Calculated properties

[HSE06@PBE] matlockite-type BaFI(100), 6.9 Å film: electron affinity (EA) = 1.36 eV
[DFT-PBE] MgAg3 in Imm2: crystal density = 7.971 g cm⁻³, mean distance to the closest neighbouring atom = 2.907 angstrom, unit-cell edge length a = 3.068 angstrom, unit cell dimension b = 9.521 angstrom, c-axis lattice parameter = 4.962 angstrom, mean interatomic distance between magnesium and its 12 nearest neighbouring atoms = 2.952 angstrom
[DFT-PBE] LaI in P63/mmc, (11-20) surface, 6.0 Å film: DOS within ~0.2 eV of E_F = 1.315 states/eV per atom
[DFT-r2SCAN] TiWSi4 in F222, neutral tungsten vacancy, 36-atom cell, from the pure elements: defect formation energy = 2.82 eV
[WC] Sc3Al2N5(010) in Immm, 6.6 Å film: ionisation energy = 3.78 eV
[DFT-PBE] Zn2SeTe(11-20) in R3m, 4.2 Å film: ionisation energy = 5.62 eV
[HSE06@PBE] SnGeSTe in R3m, (11-20) surface, 4.2 Å film: computed band gap = 1.55 eV
[DFT-PBE] Li2Co3NbO8 in R-3m, cadmium incorporated on the cobalt sublattice, 1 in 6: total spin magnetic moment of the cell = 1 μB, maximum atom-resolved spin moment = 0.259 μB
[DFT-PBE] MnP-type chromium phosphide: atomic volume = 12.2 A^3/atom; vs experiment: volume = 12.47 Å³/atom (diffraction)
[DFT (LDA)] β-Ge3N4 in P63/m, neutral N vacancy (site 2 of 2), 28-atom cell, Ge-rich: defect formation energy = 2.70 eV
[DFT-PBEsol] defect chalcopyrite mercury gallium selenide, neutral gallium vacancy (site 1 of 2), 35-atom cell: mean radial shift ⟨Δr⟩ of the defect's first neighbours (negative if inward) = -0.319 angstrom, maximum host-atom displacement Δr_max = 0.895 angstrom
[r²SCAN+D3(BJ)-ATM] lanthanum tantalate(010) in P2/c, 17.0 Å film: electron affinity (EA) = 2.64 eV
[DFT-PBE] MnNiP in P-62m, neutral phosphorus on the manganese site, 27-atom cell: DOS within ~0.4 eV of E_F = 0.655 states/eV per atom, spin polarization near E_F = -27.30 %, total spin magnetic moment of the cell = 17.11 μB, maximum atom-resolved spin moment = 2.254 μB
[DFT-PBE] YNbSi4 in Amm2, (010) surface, 5.5 Å film: vacuum work function = 4.15 eV
[DFT-PBE] IrCuAl2(110) in Cmme, 4.3 Å film: surface energy per unit area = 1.58 J/m2
[DFT-PBE] HfTiSi2(010) in P21/m, 7.4 Å film: DOS within ~0.2 eV of E_F = 0.594 states/eV per atom
[MACE-MPA-0 (machine-learned potential)] Fe2CoNi(110) in P4/mmm, 4.1 Å film: surface energy per unit area = 1.94 J/m2
[DFT-PBEsol] Th2Ag, (101) film, about 9 Å thick, with Au for the outermost Ag: mean distance to the closest neighbouring atom = 3.026 angstrom, thickness between the outermost atoms = 7.266 angstrom, distance from a substituent to the closest unsubstituted atom of the slab = 2.958 angstrom
[SevenNet-l3i5 (machine-learned potential)] ilmenite-type NaNbO3 in R-3, (10-11) surface, 13.4 Å film: surface energy per unit area = 0.62 J/m2
[HSE06@PBE] orthorhombic tridymite (silica) in C2221, (110) facet, 13.2 Å film: ionisation energy = 7.86 eV; vs experiment: SiO2 (amorphous): ionisation energy = 9.4 eV
[DFT-PBEsol] Ni3In2Bi2(001) in C2/m, 15.4 Å film: surface energy per unit area = 0.86 J/m2
[DFT (LDA)] In6Al4As8SbP in P1 (remark: doubtful: it includes the strain energy of another functional's geometry): excess enthalpy over a mechanical mixture of Cm In3Al2As4Sb and Cm In3Al2As4P = 1.417 meV atom⁻¹
[PET-OMat-S (machine-learned potential)] Au3In(100) in Pmmn, 4.8 Å film: surface energy per unit area = 0.53 J/m2
[WC] TiW(010) in Cmmm, 4.5 Å film: vacuum work function = 4.73 eV
[DFT-r2SCAN] α-ThSi2-type LaSi2 in I41/amd, In substituting for Si, 1 in 20: substitution energy = 0.45 eV
[HSE06@PBE] BiCl2F in P4/mmm: computed band gap = 2.02 eV
[rigid-ion Morse (force field)] rock-salt strontium oxide in Fm-3m: atomic volume = 17.0 A^3/atom; vs experiment: volume = 17.01 Å³/atom (diffraction)
[MS2] Hg2As3I(001) in C2/c, 16.6 Å film: vacuum work function = 4.42 eV
[DFT-PBEsol] TiMo2 in Fmmm, zirconium incorporated on the titanium sublattice, 12.5% Zr: DOS within ~0.4 eV of E_F = 0.954 states/eV per atom
[DFT (LDA)] NaZnAs in P4/nmm, neutral zinc vacancy, under +2.25% of biaxial strain in the (001) plane, 24-atom cell: computed largest energy gap near the Fermi level = 0.299 eV, computed energy separation between the highest filled and lowest empty states = 0.000 eV
[DFT-PBE] CuPt-ordered InGaAs2 in R3m, neutral gallium on the arsenic site (next to 1 Ga and 3 In), 28-atom cell, from the pure elements (remark: doubtful: it includes the strain energy of another functional's geometry): defect formation energy = 1.84 eV
[DFT-HSE06] GeSb2Se4 in R3m, sheet, 1 layer (remark: doubtful): electron affinity (EA) = 4.68 eV